First-principles data

r2SCAN meta-GGA run on AlBiO2 (C2/m) finished: formation energy = -2.01 eV per atom
r2SCAN meta-GGA run on CdS (P63mc) (remark: without LO-TO splitting) finished: highest zone-center phonon = 296 cm⁻¹; vs experiment: CdS (F-43m): highest zone-centre phonon 246 cm⁻¹ (film, 4.1 nm, 100 K, in situ resonant Raman)
DFT (PBEsol) run on Ba3SrAsSbBr2 (Pm) finished: formation energy = -1.60 eV per atom
PBEsol+D3(BJ)+SOC run on HfTeF2 (R3m) finished: volume = 15.6 Å³ per atom
r2SCAN+rVV10 run on BaSrCo2Ga2Sn4 (Amm2) finished: density of states within about 0.2 eV of the Fermi level = 0.616 states/eV per atom
BEEF-vdW run on Sn3SSe3Te2 (P3m1) finished: density of states within about 0.2 eV of the Fermi level = 0.280 states/eV per atom
DFT (PBEsol) run on ZrV5Ga2N2 (Amm2) finished: formation energy = -0.80 eV per atom
r2SCAN meta-GGA run on Li2AlIrO4 (P2/m), biaxially strained by +1% in the (100) plane finished: longest distance from O to its first shell of neighbours = 2.310 Å, strain normal to the (100) plane = -0.538 %
optB88-vdW run on Sr2Ag8ZnHg (P-6m2) finished: density of states within about 0.4 eV of the Fermi level = 0.378 states/eV per atom, highest zone-centre vibration of the computed cell = 216.2 cm⁻¹
mBEEF run on HfCo2In (Immm) finished: magnetic moment = 0.36 μB per atom
DFT-LDA run on Be3Zn3SeTe5 (P3m1) finished: electron effective mass = 0.16 electron masses
HSE06 hybrid DFT run on Sc3PtGa5 (P-62m) finished: volume = 17.5 Å³ per atom
BEEF-vdW run on AcSCl (F-43m), biaxially strained by -1% in the (111) plane finished: energy relative to the unstrained cell = 1.315 meV/atom, mean in-plane stress, positive in tension = -0.662 GPa
rVV10 run on Ge4I5Br3 (Cm) finished: formation energy = -0.78 eV per atom
MACE-MPA-0 (machine-learned potential) run on BaPtGaSn2 (Imm2) finished: lowest optical phonon at the zone centre (negative if imaginary) = 46.86 cm⁻¹
DFT (PBEsol) run on ScIrZn2 (I4/mmm) finished: bulk modulus = 149 GPa
r2SCAN meta-GGA run on CsRbCa2Bi2 (P4mm) (remark: doubtful) finished: hole mass (harmonic mean over directions) = 2.404 m_e
HSE06 hybrid DFT run on CdTa2O6 (C2/m) (remark: doubtful) finished: electron effective mass = 0.89 electron masses
BLYP+D3(BJ) run on KN3 (R-3m) (remark: without LO-TO splitting) finished: highest zone-center phonon = 2022 cm⁻¹; vs experiment: KN3 (I4/mcm): highest zone-centre phonon 2002 cm⁻¹ (infrared)
BEEF-vdW run on Ga2TeSe (R-3m) finished: density of states within about 0.2 eV of the Fermi level = 0.478 states/eV per atom, mean Fermi velocity = 8.123 10⁵ m/s
PET-OMat-S (machine-learned potential) run on TiTa2V3N6 (P3m1) finished: shear modulus (Hill average) = 224.3 GPa, Young's modulus (Hill average) = 545.6 GPa, elastic constant C11 = 618.4 GPa, elastic constant C12 = 151.6 GPa, elastic constant C13 = 145.8 GPa, elastic constant C33 = 769.7 GPa
r2SCAN meta-GGA run on LaCoNiP2 (I-4m2), biaxially strained by +1% in the (001) plane finished: magnetic moment = 0.36 μB per atom
MACE-MPA-0 (machine-learned potential) run on Ca6Te2Se3 (C2/m) finished: volume = 30.6 Å³ per atom
HSE06 hybrid DFT run on Mo3Ru (P4/mmm) finished: density of states within about 0.2 eV of the Fermi level = 0.920 states/eV per atom, mean Fermi velocity = 4.774 10⁵ m/s